| formula | space group | case | experiment | method | volume [Å³ per atom] |
|---|---|---|---|---|---|
| Ru5Pt3Ag2 | Cmmm | +3% uniaxial strain along [100] | - | PBE | 15.2 |
| ZnCdSSe | P3m1, no. 156 | under uniaxial strain of +3.6% in the [0001] direction | - | LDA | 23.2 |
| ZnN2O6 | Pa-3 | -1.5% uniaxial strain along [111] | - | PET-MAD-S 1.6+D3(BJ) (machine-learned potential) | 11.4 |
| Ta2O5 | Pmmn, no. 59 | +1.5% (001) biaxial strain | unstrained Ta2O5 (Pmmm): volume 12.73 Å³/atom (diffraction) | PBEsol | 14.1 |